Calculated properties

Experimentally, HfO2 (monoclinic, P21/c) has a smallest direct gap of 5.61 eV (powder, 300 K, diffuse reflectance). When rutile HfO2 [#136] is calculated with LAK, the theoretical minimum direct band gap is 4.696 eV.

We ran LDA on SnSi4Ge5 [#8] (uniaxial strain ∥ [001]: +4.5%) and found that its theoretical minimum direct band gap is 0.522 eV.

When Ge2Si [#156] (uniaxial strain ∥ [11-20]: +0.75%) is calculated with PBEsol, the strain averaged over the two transverse directions is -0.155 %.

Experimentally, SrTiO3 (Pm-3m) at ambient pressure has a band gap of 3.2 eV (298 K). When cubic SrTiO3 [Pm-3m] (at 20 GPa) is calculated with HSE06, the theoretical band gap is 3.57 eV.

We ran SevenNet-l3i5 (machine-learned potential) on LaAlNb2O8 [C2] and found that its V/N is 12.0 Å³/atom.

We ran PBE on BaSrNb2O6 [#123] (-2.25% biaxial strain in (001), no Poisson relaxation) and found that its N(E_F) is 0.247 states/eV per atom.

When Mo2VReS8 [#25] is calculated with PBE+D3(BJ), the V/N is 16.6 Å³/atom.

When Ge2BiAsTe5 [#156] is calculated with rVV10 (remark: doubtful: the gap is so narrow that the bands may be inverted), the hole effective mass (harmonic mean over directions) is 0.050 m_0.

We ran r2SCAN on Os2Si3 [Pbcn] and found that its hole effective mass (harmonic mean over directions) is 0.264 m_0.

When In3Al3P2Sb4 [#156] is calculated with MACE-MPA-0 (machine-learned potential), the E_f is -0.18 eV atom⁻¹.

When PdSi [#59] (at the lattice parameters of NiSi) is calculated with PBE, the avg. NN distance r_NN is 2.308 angstrom and the ⟨d_NN⟩ (Pd site, 10-fold coordination) is 2.510 angstrom.

When In2SeS [P-6m2] is calculated with PBE+D3(BJ), the V/N is 27.7 Å³/atom.